DFT-LDA gives Pt$_5$W [P-62m, hexagonal] (+3% strain applied along the [1-100] axis) a density of states within about 0.2 eV of the Fermi level of 1.089 states/eV per atom. DFT (PBEsol) gives PbRhZrLi [F-43m, cubic] a volume of 17.0 Å³ per atom. r2SCAN meta-GGA predicts that Mg$_5$CaSe$_6$ [C2/m, monoclinic] has a calculated band gap of 2.83 eV. DFT-LDA predicts that Cd$_2$ZnMg$_2$S$_2$Te$_3$ [Cm, monoclinic] has a mean electron mass of 0.12 electron masses. DFT (PBEsol) gives RbAgSe [P63/mmc] a bulk modulus of 32 GPa. OFR2 predicts that Al$_3$Rh$_2$Ti [P4/mmm, tetragonal] has a volume of 14.1 Å³ per atom. DFT (PBEsol) gives AgInSn [Ima2] an energy of formation of -0.04 eV per atom. HSE12s gives BeZn2STe2 [P63mc] a calculated band gap of 1.54 eV. mBEEF gives PtTa [Pmma, orthorhombic] an energy of formation of -0.72 eV per atom. r2SCAN+D3(BJ)-ATM predicts that CdCN2 [R-3m] (+1% biaxial strain in the (0001) plane, other dimensions held) has a static permittivity of 11.4. PET-OMat-S (machine-learned potential) predicts that CdAg$_2$SiSeTe$_3$ [Cm, monoclinic] ((100) biaxial strain, ε$_∥$ = -3.6%, ε$_⊥$ = 0) (remark: without LO-TO splitting) has a top optical phonon of 388 cm⁻¹. vdW-DF2 predicts that NiAuAl2 [R3m] has a volume of 16.7 Å³ per atom. DFT (PBEsol) predicts that GaIrHfMg [F-43m, cubic] has a volume of 16.5 Å³ per atom. DFT-LDA gives NaMnSb [P4/nmm] (-0.5% uniaxial strain along [100]) a net moment of 0.00 μB per atom. TM gives Be$_2$Ge$_2$BiSb$_3$ [C2, monoclinic] a density of states within about 0.2 eV of the Fermi level of 0.025 states/eV per atom. PET-MAD-S 1.6 (machine-learned potential) gives ordered Cd$_{0.5}$Hg$_{0.5}$Se [R3m, rhombohedral] a mean lattice thermal conductivity at 300 K of 0.857 W/(m K), a lattice thermal conductivity across the c axis at 300 K of 0.938 W/(m K), a lattice thermal conductivity along the c axis at 300 K of 0.695 W/(m K) and a mean lattice thermal conductivity at 300 K with a single isotope of each element of 0.861 W/(m K). HSE06 hybrid DFT predicts that Zn$_2$CdSeS$_2$ [Cc, monoclinic] has an energy of formation of -0.87 eV per atom. r2SCAN meta-GGA predicts that Sc2InAl2N5 [R-3m] (-1.2% biaxial strain in the (0001) plane) (remark: without LO-TO splitting) has a top optical phonon of 751 cm⁻¹. DFT (PBEsol) gives AlNi$_2$Sc [P6$_3$/mmc, hexagonal] a bulk modulus of 131 GPa. MACE-MPA-0 (machine-learned potential) gives Ag$_3$CaB [P-6m2, hexagonal] a lowest optical phonon at the zone centre (negative if imaginary) of 40.90 cm⁻¹. PET-OMAD-S (machine-learned potential) gives NaLiH2S2 [C2] a lowest optical phonon at the zone centre (negative if imaginary) of 98.00 cm⁻¹. r2SCAN meta-GGA predicts that CoHfGe [P4/nmm, tetragonal] has a density of 11.31 g/cm³, a mean distance to the nearest neighbour of 2.514 Å, a lattice constant a of 3.786 Å, a lattice constant c of 6.355 Å and a mean distance from the Hf site to its 9 nearest neighbours of 2.767 Å. DFT (PBEsol) gives HfNbCu [P4/nmm] a bulk modulus of 150 GPa. r2SCAN meta-GGA predicts that Ba5P4 [Cmce] has a volume of 32.9 Å³ per atom. Experimentally, Ba5P4 (Pnma) has a volume of 32.10 Å³/atom (diffraction).